DFT results

IrPt2PdSi4 (space group Pm), +2% (001) biaxial strain by LAK => density of states within about 0.2 eV of the Fermi energy 0.224 states/eV per atom
SrAg2Si2 (space group I4/mmm), +2% (001) biaxial strain by PBEsol => out-of-plane strain normal to (001) -1.742 %
BiNbSe4 (space group Cmmm) by PBE => unit-cell parameter a 9.383 angstrom, cell length b 9.511 angstrom, lattice parameter c 3.868 angstrom, mass density 5.943 g/cm³, average distance from each atom to its closest neighbor 2.634 angstrom
ordered Hf0.25Zr0.5Ti0.25O2 (space group Cmmm), -3% (001) biaxial strain by PBE (remark: doubtful) => ε_s 76
Ta3Nb4N7 (space group I4/mmm), I4/mmm order with 19% unlike pairs by PET-OMat-S (machine-learned potential) => formation energy from the elements -1.0 eV per atom
LaLuO3 (space group P3m1) by PBE (remark: without LO-TO splitting) => top zone-centre optical mode 512 cm-1
rock-salt SnTe (space group Fm-3m), +2.4% uniaxial strain along [110] by LDA => average volume per atom 31 A^3/atom; vs experiment: unstrained SnTe (Fm-3m): volume 31.11 Å³/atom (diffraction)
PdPt2 (space group P-3m1) by PET-OMat-S (machine-learned potential) (remark: without LO-TO splitting) => top zone-centre optical mode 184 cm-1